Calculated properties

PBE run on PbSn [I-4m2], under 2 GPa finished: change in volume = -4.278 %
rev-vdW-DF2 run on rocksalt ZnO [Fm-3m] finished: transverse speed of sound in a polycrystal = 3.139 km/s, elastic Debye temperature = 486.6 K [lab value: ZnO (wurtzite, P63mc): Debye temperature 416 K (calorimetric, low-temperature limit); ZnO (zincite, P63mc): transverse speed of sound 2.95 km/s]
PBEsol run on Ge3SiO8 [C2] finished: hole mass (harmonic mean over directions) = 2.714 m_e
PBEsol run on Ba₃ZrHf₂O₉ [P4/mmm] finished: density = 7.684 g/cm³, mean distance to the nearest neighbour = 2.252 Å, lattice constant a = 4.166 Å, lattice constant c = 12.50 Å, mean distance from the Hf site to its 6 nearest neighbours = 2.080 Å
PBE+D3(BJ) run on ordered SnS₁.₅Se₀.₅ [Pmc2₁], ε_[010] = +2%, uniaxial finished: energy relative to the unstrained cell = 2.996 meV/atom, uniaxial stress, positive in tension = 2.058 GPa
HSEsol run on NaSbSeTe, ultrathin sheet, uniaxially strained by +1.2% along a shortest lattice vector finished: theoretical smallest direct gap = 0.501 eV
Stillinger-Weber (force field) run on ordered HgS₀.₂Se₀.₆Te₀.₂ [Imm2] (remark: without LO-TO splitting) finished: top optical phonon = 333 cm⁻¹
PBE+D3 run on ordered Cd₀.₅Zn₀.₅O [P3m1], +2% isotropic strain within the (0001) plane finished: energy relative to the unstrained cell = 4.492 meV/atom, mean in-plane stress, positive in tension = 2.644 GPa
LDA run on Zn2AsBr [P3m1] (remark: without LO-TO splitting) finished: top optical phonon = 283 cm⁻¹
PBE run on ZnAl [R-3m], +2% isotropic strain within the (0001) plane finished: strain normal to the (0001) plane = -1.950 %
GW (G0W0@PBE) run on Rb₂Te [P6₃/mmc], lattice fixed to that of K₂Te finished: theoretical smallest direct gap = 3.457 eV
r²SCAN run on NbMoTe4, sheet, -0.5% biaxial strain in its plane finished: work function = 4.96 eV
PBEsol run on Ba₂BiNbO₆ [P4/mmm], under 6 GPa (remark: doubtful) finished: density of states within about 0.2 eV of the Fermi level = 0.137 states/eV per atom
PBEsol run on ordered In₀.₂₅Ga₀.₂₅Al₀.₅Sb [P1], P1 chemical order, 54% hetero-pairs finished: energy relative to the Cm order with 46% unlike pairs = 4.751 meV/atom
PBE run on YHf₂Zr [P-6m2] finished: density of states within about 0.2 eV of the Fermi level = 0.908 states/eV per atom, mean Fermi velocity = 2.692 10⁵ m/s
r²SCAN run on YSc₄InN₆ [Amm2] finished: volume = 14.3 Å³ per atom
MACE-MPA-0 (machine-learned potential) run on YAlO3 [Cc] finished: energy of formation = -3.35 eV per atom [lab value: YAlO3 (perovskite, Pnma): formation enthalpy -3.7589 eV/atom (298 K)]
r²SCAN run on GaAl₂P₃ [P3m1] finished: volume = 20.4 Å³ per atom
WC run on tetrataenite (NiFe), under 3 GPa finished: density of states within about 0.2 eV of the Fermi level = 0.642 states/eV per atom, mean Fermi velocity = 4.520 10⁵ m/s, spin polarisation near the Fermi level = -20.79 %, largest spin moment on one atom = 2.485 μB [lab value: Fe0.5Ni0.5 (alloy, Fm-3m) at ambient pressure: ordered moment 2.54 μB (single crystal, for Fe, 300 K, disordered, neutron scattering)]
PBE run on ordered NbW₀.₅Mo₀.₅ [P2/m], (100) in-plane biaxial strain of -3.6%, no out-of-plane cell relaxation finished: density of states within about 0.2 eV of the Fermi level = 0.544 states/eV per atom, mean Fermi velocity = 7.255 10⁵ m/s
optB88-vdW run on rocksalt HfC [Fm-3m], ε_[001] = -3%, uniaxial finished: volume = 12.4 Å³ per atom
PBEsol run on zinc-blende CdTe [F-43m], -1% biaxial strain in the (110) plane (remark: without LO-TO splitting) finished: top optical phonon = 145 cm⁻¹ [lab value: unstrained CdTe (F-43m): highest zone-centre phonon 141 cm⁻¹ (Raman scattering)]
LDA run on Li6O2ClBr [P4/mmm] (remark: without LO-TO splitting) finished: top optical phonon = 606 cm⁻¹
HSE06@PBE run on InHF₂ [P4/mmm], +1.5% isotropic strain within the (001) plane finished: theoretical band gap = 2.17 eV